Calculated properties

PBEsol predicts that tetragonal MnFe2Ga [I4/mmm, tetragonal] ((001) in-plane biaxial strain of +0.75%) has a lattice constant a of 3.968 Å, a c-axis length of 5.648 Å, a mass density of 8.829 g/cm3, a mean nearest-neighbour (NN) spacing of 2.435 Å, a minimum first-shell distance around Fe of 2.435 Å and a longest Fe bond length in the first coordination shell of 2.435 Å.

PBE gives monoclinic ordered W0.75Mo0.25SSe [Pm, monoclinic] (+1.5% [010] uniaxial strain, lateral dimensions fixed) a hole effective mass (harmonic mean over directions) of 0.752 mₑ.

PBEsol predicts that YRu2Ge2 [I4/mmm] has a mean atomic volume of 17.3 Å³ per atom. As measured, it has a volume of 17.56 Å³/atom (diffraction).

r2SCAN predicts that cubic perovskite PbSnO3 has a mean atomic volume of 13.6 Å³ per atom. In the lab, PbSnO3 (Fd-3m) shows a volume of 15.39 Å³/atom (diffraction).